First-principles data

Within DFT-r2SCAN, mercury(II) hexafluorosilicate (HgSiF6) in No. 148 is found to have an average volume per atom of 12.5 Å3/atom. Within DFT-r2SCAN, TiZn2Si in P4/mmm (-1% biaxial strain in the (001) plane) is found to have a min. optical phonon freq. at Γ (imag. as negative) of 156.9 cm-1. Zr2Al in No. 140 (+3% uniaxial deformation along [100]) was studied in DFT (LDA), where its mean density of states in a window of roughly ±0.2 eV centred on E_F equals 1.208 states/eV per atom. TiAg3S4 in P-43m was studied in mBEEF, where its average volume per atom equals 27.7 Å3/atom. Within DFT-HSE06, VNiGa2 in No. 123 is found to have a formation enthalpy of -0.38 eV/atom. Within DFT-HSE06, SnAu2Sb in No. 6 is found to have a computed VBM–CBM gap of 0.00 eV. Within DFT-r2SCAN, MgNb2O6 in C2/m is found to have a formation enthalpy of -2.92 eV/atom. In the lab, MgNb2O6 (Pbcn) shows a formation enthalpy of -2576 kJ/mol, or -2.966 eV/atom (powder, DSC heat of reaction of MgO with Nb2O5). Within DFT-HSE06, CrZnAl2 in No. 119 (in the unit cell of WZnAl2) (remark: without LO-TO splitting) is found to have a highest-frequency Γ mode without LO–TO splitting of 324 cm-1. Pt5Au in No. 123 (under 15 GPa) was studied in PET-OMAD-S (machine-learned potential), where its min. optical phonon freq. at Γ (imag. as negative) equals 52.65 cm-1. TaAs in Immm was studied in DFT-PBEsol, where its electron-phonon mass enhancement parameter λ equals 0.604 and its electronic mean free path at T = 300 K equals 4.058 nm. Within HSE06+BSE, Rb2P2SO5 in Imm2 (on the lattice of Cs2P2SO5) is found to have a binding energy of the first direct exciton of 2.507 eV, an energy of the first bright exciton of 4.516 eV and a refractive index at λ = 589 nm from the Bethe–Salpeter equation of 1.639. Within PET-OMat-S (machine-learned potential), CaMg6In2 in P4/mmm is found to have a polycrystalline shear modulus in the Voigt-Reuss-Hill approximation of 13.71 GPa, an E_VRH of 36.32 GPa, a C11 of 40.97 GPa, a C12 of 31.03 GPa, a C13 of 27.55 GPa and a C33 of 58.82 GPa. Sn2Cd2SSe3 in R3m was studied in SevenNet-l3i5 (machine-learned potential), where its formation enthalpy equals -0.45 eV/atom. Ag4SrAs2 in No. 166 was studied in DFT-PBEsol, where its average volume per atom equals 20.1 Å3/atom. Within M06-SX, Ra2MgCaSe4 in P2/m (on the lattice of Ba2MgCaSe4) is found to have a computed lowest direct band-gap energy E_dir of 2.661 eV. Within DFT-PBEsol, LiAg2NbSe4 in P-42m is found to have an ε_s of 5.6. Within DFT (LDA), BaSrAlTaO6 in F-43m is found to have a formation enthalpy of -3.48 eV/atom. VAu in No. 129 was studied in PBEsol+DMFT, where its max. long-lived d moment (PM state) equals 0.769 μB, its maximum short-time (τ = 0) d-shell moment equals 2.078 μB and its mass enhancement m*/m equals 1.776. NbGa3 in No. 139 (+0.8% uniaxial deformation along [001]) was studied in HSEsol, where its computed VBM–CBM gap equals 0.00 eV. Within DD-RSH-CAM, BaAlGaSe4 in No. 40 (+3% uniaxial deformation along [001]) is found to have a computed VBM–CBM gap of 3.93 eV. Within DFT-r2SCAN, InGaAl2N4 in No. 160 ((0001)-plane biaxial strain: -1.2%) is found to have an E_strain of 4.690 meV per atom and an average in-plane normal stress (+ tensile, − compressive) of -5.132 GPa. CaLaS2F in P4/nmm was studied in DFT-r2SCAN, where its computed lowest direct band-gap energy E_dir equals 0.568 eV. Within DFT-PBEsol, BaGe2F6 in No. 71 is found to have an electron effective mass m* of 1.21 m_0. Within WC, Y2ZrScP2 in No. 71 ((001)-plane biaxial strain: +0.8%) is found to have a mean density of states in a window of roughly ±0.2 eV centred on E_F of 1.143 states/eV per atom, an E_strain of 1.951 meV per atom and an average in-plane normal stress (+ tensile, − compressive) of 1.487 GPa. Within r²SCAN-L, CaCu2SeS in No. 12 (remark: doubtful: it includes the strain energy of another functional's geometry) is found to have a formation enthalpy of -0.98 eV/atom. Within PET-OMAD-S (machine-learned potential), CsCl2 in No. 12 (remark: without LO-TO splitting) is found to have a highest-frequency Γ mode without LO–TO splitting of 350 cm-1. Cs2SrPb2Se4 in C2/m (-1% biaxial strain in the (001) plane) was studied in DFT (LDA), where its average volume per atom equals 33.3 Å3/atom. Mg2Cd4ZnS7 in No. 160 was studied in DFT-r2SCAN (remark: doubtful), where its κ_ph ∥ c at 300 K equals 6.276 W/(m·K). Si3C in No. 31 ((100)-plane biaxial strain: -0.5%) was studied in DFT-PBEsol, where its average volume per atom equals 14.5 Å3/atom. Within BLYP, Hf2CSb in No. 194 is found to have an average volume per atom of 18.3 Å3/atom. Zr3S2Se2Te2 in No. 156 was studied in DFT (LDA), where its formation enthalpy equals -1.30 eV/atom. Within DFT-PBEsol, BaPt2Zn2 in No. 139 (under 3 GPa) is found to have an average volume per atom of 19.7 Å3/atom.